Simulation summary

InAlS2Se (Cmc2_1)
functional: rev-vdW-DF2
volume per atom: 24 Å³/atom

MgYNi4 (F-43m), neutral Ni-on-Y antisite defect (NiY), 24-site supercell
functional: PBEsol
average DOS within approximately ±0.4 eV of the Fermi level: 1.014 states/eV per atom

SnS(001) (P2_12_12_1), 8.3 Å thick film
functional: PBEsol
calculated smallest direct gap: 1.438 eV
experiment: bulk SnS (alpha-SnS, orthorhombic Pnma): smallest direct gap 1.3 eV (single crystal, 300 K, spectroscopic ellipsometry)

Hf3Pd4Si4 (Immm), Ge-on-Si substitution (GeSi) (next to 6 Hf, 2 Pd and 1 Si), 25% Ge doping
functional: HSE12s
average DOS within approximately ±0.4 eV of the Fermi level: 0.237 states/eV per atom

Ga3Al3P4As2 (P-4m2), Hg-on-Ga substitution (HgGa) (next to 4 As), site fraction 1/12
functional: r²SCAN
calculated largest E_g near the Fermi energy: 1.221 eV
calculated gap between the highest occupied and lowest unoccupied levels: 0.000 eV

Fe3CoPt4(110) (P4/mmm), 5.7 Å thick film
functional: HISS
remark: doubtful: the cells may be in different spin or electronic states, so their differences needn't come from the stated change
magnetization M: 1.8 μ_B/atom

K2NaRhF6(110) (Fm-3m), 8.9 Å thick film
functional: PBEsol
valence band maximum below the vacuum level: 5.0 eV

Zr3TiPt4Pd8 (I4/mmm)
functional: MS-B86bl
remark: doubtful: it includes the strain energy of another functional's geometry
energy relative to the composition-weighted average of ZrPtPd2 and TiPtPd2 in their P4/mmm forms: 3.850 meV per atom

AgCrTiS4 (P2/m)
functional: HSE06
calculated largest E_g near the Fermi energy: 0.897 eV
calculated gap between the highest occupied and lowest unoccupied levels: 0.897 eV
largest atomic spin magnetic moment: 2.921 μ_B

Hf2TaSe3Te3 (Cm), 2D sheet, 2-layer stack
functional: HISS
average DOS within approximately ±0.2 eV of the Fermi level: 0.274 states/eV per atom

Au3Sb2 (Ibam), As substituting for Sb, 1 in 12
functional: r²SCAN
substitutional energy: 0.3 eV

SrPdSb (I4_1md), neutral vacancy on the Sb sublattice (VSb), 30-site supercell
functional: HSE03
average DOS within approximately ±0.4 eV of the Fermi level: 0.391 states/eV per atom

Hf2IrPd (Cmcm)
functional: PET-OMat-S (machine-learned potential)
isotropic shear modulus μ (Hill approximation): 52.03 GPa
Hill-averaged Young's modulus: 141.6 GPa
Poisson's ratio ν_H in the Hill approximation: 0.361
longitudinal sound velocity v_l (polycrystalline): 4.029 km/s
polycrystalline transverse sound velocity: 1.881 km/s
Debye temperature from elastic wave velocities: 238.4 K

La2Y3(0001) (R-3m), 14.5 Å thick film
functional: PBEsol
specific surface energy: 1.1 J m-2

Mg2ScSbO6 (R3), neutral vacancy on the Mg sublattice (VMg) (site 2 of 2), 40-site supercell
functional: LDA
total magnetic moment per cell: 2 μ_B
largest atomic spin magnetic moment: 0.287 μ_B

HfSiO4 (I4_1/amd), Ge-on-Si substitution (GeSi), site fraction 1/8
functional: HSE06
calculated largest E_g near the Fermi energy: 7.170 eV
calculated gap between the highest occupied and lowest unoccupied levels: 7.170 eV
experiment: undoped HfSiO4 (amorphous): band gap 6.0 eV